Simulation summary

| Formula | Space group | Case | observed | Functional | Remark | Result |
|---|---|---|---|---|---|---|
| V2Ag3LiK2O8 | P-4 | -2% biaxial strain in the (001) plane | - | HSE06 | - | calculated minimum direct band gap 3.324 eV |
| Ga4Al2As3Sb3 | P3m1 | - | - | r²SCAN | - | mean atomic volume 25.9 Å^3/atom |
| CaYCu2Ga4 | Amm2 | - | - | r²SCAN | - | crystal density 6.252 g cm⁻³; average nearest-neighbour interatomic distance 2.656 angstrom; unit cell dimension a 6.582 angstrom; lattice parameter b 4.279 angstrom; c lattice constant 10.09 angstrom; mean Cu-site bond distance (CN = 9) 2.725 angstrom |
| In3Rh4Sc | Pmmm | - | - | PBEsol | - | density of states within about 0.2 eV of the Fermi energy 0.283 states/eV per atom |
| ordered VTiS2.5Se1.5 | Pm | on the lattice of V2Sn2S5Se3 | - | rev-vdW-DF2 | - | calculated energy gap 0.00 eV |
| BI3 | P63/m | at 8 GPa | - | r2SCAN+D3(BJ) | - | stiffness matrix element C33 74.38 GPa; stiffness matrix element C44 17.07 GPa; polycrystalline Poisson's ratio ν (Hill average) 0.279 |
| Al2PtTa6 | P-62m | - | - | PBEsol | - | heat of formation -0.18 eV/atom |
| ordered In0.8Al0.2P0.8Sb0.2 | Imm2 | - | - | r²SCAN | - | threshold energy for strong absorption (10 per micrometer) 2.296 eV; power reflection coefficient at 589 nm 32.63 %; n at 589 nm 3.629; n at 193 nm 1.257; imaginary refractive index (193 nm) 2.486 |
| C3H6N8 | P-1 | at 1 GPa | C3H6N8 (P-1) at ambient pressure: volume = 8.57 Å³/atom (150 K, diffraction) | r2SCAN+D3(BJ)-ATM | - | mean atomic volume 8.0 Å^3/atom |
| Al2GaP3 | P3m1 | +1.6% uniaxial strain along [0001], other dimensions held | - | GFN1-xTB (tight binding) | without LO-TO splitting | highest Γ-point phonon frequency 374 cm^-1 |
| PdBaBN | P4/nmm | - | - | PET-OMat-S (machine-learned potential) | - | stiffness matrix element C44 27.00 GPa; polycrystalline Poisson's ratio ν (Hill average) 0.328; longitudinal wave speed cL in a polycrystal 4.608 km s⁻¹; S-wave velocity of the polycrystalline material 2.332 km s⁻¹; Debye temperature from elastic constants 303.6 K |
| Ir3Ge4 | R-3m | - | - | vdW-DF-cx | doubtful: it includes the strain energy of another functional's geometry | heat of formation -0.12 eV/atom |
| CrGa2TeO8 | Cmmm | +2.4% biaxial strain in the (001) plane, other dimensions held | - | r²SCAN | doubtful: two programs disagree under PBEsol | E_strained − E_unstrained 15.64 meV per atom |
| C6H12S2 | P-1 | at 0.5 GPa | - | evGW0@r2SCAN | - | calculated energy gap 5.19 eV |
| CaPb4Te2Se3 | Cm | - | - | PBEsol | - | calculated energy gap 0.85 eV |
| C36H30O6 | P-1 | - | - | LDA | doubtful: it includes the strain energy of another functional's geometry | heat of formation -0.13 eV/atom |
| hcp Ni | P63/mmc | -3% biaxial strain in the (10-10) plane, other dimensions held | - | MEAM (force field) | without LO-TO splitting | highest Γ-point phonon frequency 359 cm^-1 |
| Mg2TaTi3C2 | P3m1 | - | - | PET-MAD-S 1.6 (machine-learned potential) | - | Hill-averaged shear modulus GH 70.66 GPa; Hill-averaged Young's modulus 175.1 GPa; stiffness matrix element C11 236.9 GPa; stiffness matrix element C12 54.64 GPa; stiffness matrix element C13 55.53 GPa; stiffness matrix element C33 202.5 GPa |
| Pd2CaGeSi | P4/nmm | - | - | HSE06 | - | density of states within about 0.2 eV of the Fermi energy 0.365 states/eV per atom |
| IrCo2AgAl4 | R-3m | on the lattice of IrCo2NiAl4 | - | LDA | - | density of states within about 0.2 eV of the Fermi energy 0.588 states/eV per atom |
| S | C2/c | +1.5% biaxial strain in the (100) plane, other dimensions held | unstrained S (Fddd): band gap = 2.65 eV (298 K) | TPSSh | - | calculated energy gap 2.99 eV |
| RbNiO6I | P312 | - | - | TASK | - | threshold energy for strong absorption (10 per micrometer) 2.007 eV; power reflection coefficient at 589 nm 26.87 %; n at 589 nm 2.930; imaginary refractive index (589 nm) 0.762; n at 193 nm 1.080; imaginary refractive index (193 nm) 0.498 |
| ordered W0.5Mo0.5S0.5SeTe0.5 | P3m1 | -2% biaxial strain in the (0001) plane | - | BEEF-vdW | - | mean atomic volume 21.9 Å^3/atom |
| Ag2Co4NbTi | P-4m2 | - | - | PBEsol | - | heat of formation 0.06 eV/atom |